formula; space group; system; theory; remark; result; experiment
SrAg9Zn3; C2/m; -; r²SCAN; -; density of states within about 0.4 eV of the Fermi level 0.321 states/eV per atom; -
NbSe₂; No. 187; Pb on the Nb site (site 3 of 3), 1 in 12; rVV10; -; substitution energy 3.36 eV; -
Sr3Ga2As4; C2/c; Na substituting for Sr (6-fold site), 1 in 12; HSE; -; "computed widest gap near the Fermi level 1.265 eV; computed gap between filled and empty levels 0.000 eV"; -
La₂CoZnBi; No. 123; neutral Zn on the Bi site, 30-atom cell; GGA-PBEsol; -; "mean outward shift of the defect site's first shell of neighbours 0.015 Å; largest shift of a host atom 0.031 Å"; -
Ag₂Al; No. 189; neutral Ag on the Al site (site 1 of 2), 27-atom cell; r²SCAN; doubtful; density of states within about 0.4 eV of the Fermi level 0.194 states/eV per atom; -
Pd5Ni2; I4/mmm; -; SevenNet-0 (machine-learned potential); -; volume 14.1 Å³/atom; -
Y2ScGa9; P4/mmm; neutral Y vacancy, 48-atom cell, from the pure elements; rev-vdW-DF2; doubtful: it includes the strain energy of another functional's geometry; formation energy 2.76 eV; -
Pd₆InSb; No. 123; neutral vacancy on the Sb sublattice, 32-atom cell; r²SCAN; -; "mean outward shift of the defect site's first shell of neighbours -0.003 Å; largest shift of a host atom 0.131 Å"; -
Hf7ZrC3N5; P3m1; O substituting for N (site 1 of 5), 5% O; r²SCAN; -; density of states within about 0.4 eV of the Fermi level 0.242 states/eV per atom; -
TbAu₂Si₂; No. 139; neutral vacancy on the Si sublattice, 25-atom cell, from the pure elements; GGA-PBEsol; -; formation energy 1.25 eV; -
Ni₂GaS₃(010); No. 9; 5.4 Å film; HSE; -; work function 5.73 eV; -
Co2CuSn4; R-3m; -; MACE-MPA-0 (machine-learned potential); -; volume 18.9 Å³/atom; -
TiNbCo₄; No. 12; neutral vacancy on the Nb sublattice, 36-atom cell; GGA-PBEsol; -; density of states within about 0.4 eV of the Fermi level 1.397 states/eV per atom; -
Ca₃Mg₂Ga(100); No. 65; 8.0 Å film; HSE; -; density of states within about 0.2 eV of the Fermi level 0.657 states/eV per atom; -
Heusler ScCu₂Ga; No. 225; Hf on the Sc site, 1 in 8; HSEsol; -; density of states within about 0.4 eV of the Fermi level 0.222 states/eV per atom; -
Ba₂MgBiO₆; No. 225; Cd on the Mg site, 1 in 4; r²SCAN; -; density of states within about 0.4 eV of the Fermi level 0.731 states/eV per atom; -
ScIn₃Al₄N₈; No. 156; Pb on the In site (site 3 of 3), 1 in 9; MS-B86bl; -; "computed widest gap near the Fermi level 0.796 eV; computed gap between filled and empty levels 0.000 eV"; -
CoAg₃Cu₂(110); No. 12; 10.3 Å film; GGA-PBEsol; -; "density of states within about 0.2 eV of the Fermi level 0.763 states/eV per atom; spin polarisation near the Fermi level -57.69 %; largest spin moment on one atom 1.719 μB"; -
Ru4NiPt3Al8; I4/mmm; -; SevenNet-l3i5 (machine-learned potential); -; "transverse speed of sound in a polycrystal 2.076 km/s; elastic Debye temperature 292.4 K"; -
NbV₂Mo; No. 123; -; r²SCAN; -; "lattice constant a 3.088 Å; lattice constant c 6.281 Å; density 8.060 g/cm³; mean distance to the nearest neighbour 2.668 Å; shortest distance between two atoms 2.645 Å"; -
MgSc₂Au₂; No. 127; -; r²SCAN+D3(BJ); -; formation energy -0.76 eV/atom; -
Zr₂Ta₃Si₄; No. 14; -; r²SCAN; -; density of states within about 0.4 eV of the Fermi level 0.326 states/eV per atom; -
TiPd₂Sn; -; film with its surfaces parallel to the (100) planes, about 8 Å thick ({110} on the underlying tetragonal axes), with Pt for the outermost Pd; GGA-PBEsol; -; "mean distance to the nearest neighbour 2.704 Å; height between the outermost atoms 6.814 Å; distance from a replaced site to the nearest atom of the rest of the film 2.642 Å"; -
Rh₂CuAl(110); No. 225; 8.3 Å film; r²SCAN+D3(BJ); -; work function 4.92 eV; -
Cs₃Rb₂CuSb₂; No. 166; -; r²SCAN+D3(BJ)-ATM+SOC; -; formation energy -0.51 eV/atom; -
Ag₃Hg₂In₃Te₆Se₂; No. 1; -; HSE; -; electron effective mass 0.06 m_e; -
HfRuSi(100); No. 62; 15.9 Å film; WC; doubtful: it includes the strain energy of another functional's geometry; surface energy 2.81 J/m2; -
LaRhGa₄Si₂; No. 123; -; BEEF-vdW; -; formation energy -0.48 eV/atom; -
orthorhombic CuGeO₃; -; -; GW (G₀W₀@HSE06); not the ground state; "computed widest gap near the Fermi level 4.268 eV; computed gap between filled and empty levels 4.268 eV"; optical gap 3.5 eV (roughly, at an unstated temperature, from the absorption edge)
beta-InSe; -; Ir on the In site, 1 in 16; rVV10; doubtful; substitution energy 2.39 eV; -
In₄SbTe₃(100); No. 139; 6.1 Å film; DFT-LDA; doubtful: it includes the strain energy of another functional's geometry; surface energy 0.31 J/m2; -
K2RuO2F4; C2/m; N substituting for O, 1 in 8; r²SCAN+rVV10; doubtful: differences from other cells or methods may come from unequal k-meshes, smearings or other settings; largest spin moment on one atom 0.422 μB; -